{"compound": "NiPdGe", "space_group": "#156", "method": "DFT-PBEsol", "remark": "doubtful: it relaxed to a cell whose proportions differ from the given one's by over 8%", "volume [Å³/atom]": 13.3}
{"compound": "ordered NiGe0.25Si0.75", "space_group": "#4", "system": "at 8 GPa", "method": "DFT-PBE", "volume [Å³/atom]": 12.1}
{"compound": "GaBNSb", "space_group": "R3m", "method": "SevenNet-0 (machine-learned potential)", "volume [Å³/atom]": 16.1}
{"compound": "AlSr4SbO8", "space_group": "#12", "method": "DFT (r2SCAN)", "volume [Å³/atom]": 13.6}
{"compound": "Ni2Hf3Si3", "space_group": "#63", "method": "DFT (r2SCAN)", "volume [Å³/atom]": 15.0, "experiment": "volume = 15.35 Å³/atom (diffraction)"}
{"compound": "Al2Ta3Ti3C4", "space_group": "#156", "system": "-1% biaxial strain in the (10-10) plane", "method": "DFT-PBEsol", "volume [Å³/atom]": 12.5}
{"compound": "Si3CGe2", "space_group": "#156", "system": "-0.5% biaxial strain in the (10-10) plane", "method": "GFN1-xTB (tight binding)", "volume [Å³/atom]": 20.0}
{"compound": "NiPtGeSi", "space_group": "#31", "system": "+3% uniaxial strain along [010]", "method": "DFT-PBEsol", "volume [Å³/atom]": 14.2}
{"compound": "NiAs-type titanium monosulfide", "method": "DFT-PBE", "volume [Å³/atom]": 14.9, "experiment": "volume = 15.18 Å³/atom (diffraction)"}
{"compound": "BaSr2Ti3O9", "space_group": "P-3m1", "system": "+1.5% biaxial strain in the (0001) plane", "method": "DFT-PBEsol", "volume [Å³/atom]": 12.3}
{"compound": "LaBa2AsO6", "space_group": "#225", "method": "DFT-PBEsol", "volume [Å³/atom]": 14.8}
{"compound": "GeS", "space_group": "R3m", "system": "+1.5% biaxial strain in the (0001) plane", "method": "DFT-PBE", "volume [Å³/atom]": 21.3, "experiment": "unstrained GeS (Pnma): volume = 20.54 Å³/atom (diffraction)"}
{"compound": "ordered SnS1.5Se0.5", "space_group": "#8", "system": "at 6 GPa", "method": "r2SCAN+rVV10", "volume [Å³/atom]": 21.1}
{"compound": "ordered Sn0.5Ge0.5O", "space_group": "#129", "system": "-3% biaxial strain in the (001) plane", "method": "DFT (LDA)", "volume [Å³/atom]": 14.3}
{"compound": "Al6N5Sb", "space_group": "#8", "method": "DFT-PBE", "volume [Å³/atom]": 13.9}
{"compound": "AlLuO3", "space_group": "P21/m", "method": "MACE-MPA-0+D3(BJ) (machine-learned potential)", "volume [Å³/atom]": 11.2}
{"compound": "Sn2MoS6", "space_group": "#12", "system": "+2% uniaxial strain along [100]", "method": "rev-vdW-DF2", "volume [Å³/atom]": 21.6}
{"compound": "WP2", "space_group": "C2/m", "method": "PET-OMAD-S (machine-learned potential)", "volume [Å³/atom]": 14.5, "experiment": "volume = 14.60 Å³/atom (diffraction)"}
{"compound": "Ge2ZrSiO6", "space_group": "#25", "method": "DFT-PBEsol", "volume [Å³/atom]": 12.1}
{"compound": "AgAl", "space_group": "#166", "method": "EAM (force field)", "remark": "doubtful: it relaxed to a cell whose proportions differ from the given one's by over 8%", "volume [Å³/atom]": 16.6}
{"compound": "Cd2STe", "space_group": "Cm", "system": "+1% biaxial strain in the (010) plane", "method": "PET-OMAD-S+D3(BJ) (machine-learned potential)", "volume [Å³/atom]": 28.4}
{"compound": "ordered Si0.5Ge0.5", "space_group": "#186", "method": "SCAN", "volume [Å³/atom]": 21.3}
{"compound": "AlGa3N3P", "space_group": "#156", "method": "vdW-DF-C09", "volume [Å³/atom]": 13.3}
{"compound": "GeSi11", "space_group": "#5", "method": "PET-OMat-S (machine-learned potential)", "volume [Å³/atom]": 20.6}